CeCuGe (P63/mmc), +1.6% biaxial strain in the (0001) plane; AM05+SOC; density of states within about 0.2 eV of the Fermi level 2.942 states/eV per atom; largest spin moment on one atom 0.618 μB; largest orbital moment on one atom, in size 0.430 μB; vs measured: unstrained CeCuGe (P63/mmc): ordered moment 1.11 μB (for Ce, 1.5 K, neutron powder diffraction)
Ba₂ScZrO₆ (Fm3̄m, cubic); AM05+U; density of states within about 0.2 eV of the Fermi level 0.724 states/eV per atom
Y₄Ru₃Pd (P4/mmm, tetragonal); PBEsol+SOC; density of states within about 0.2 eV of the Fermi level 0.548 states/eV per atom
niobium monoxide (Pm3̄m, cubic), uniaxially strained by +1% along [111]; WC; density of states within about 0.2 eV of the Fermi level 0.385 states/eV per atom
CrAl₂ (P6/mmm, hexagonal); DFT-PBEsol; density of states within about 0.2 eV of the Fermi level 0.706 states/eV per atom; mean Fermi velocity 2.469 10⁵ m/s
Ta₃Sc₂Zn (P4/mmm, tetragonal); vdW-DF3-opt2; density of states within about 0.2 eV of the Fermi level 0.989 states/eV per atom
Sr₃Ga₂SnSi (Imm2, orthorhombic), [001], [100] shear strain component = +2.25%; vdW-DF3-opt2; density of states within about 0.2 eV of the Fermi level 0.308 states/eV per atom; energy relative to the unstrained cell 1.227 meV/atom; shear stress 0.620 GPa
Au₃GaBi₂ (I4/mmm, tetragonal); DFT-r2SCAN; density of states within about 0.2 eV of the Fermi level 0.407 states/eV per atom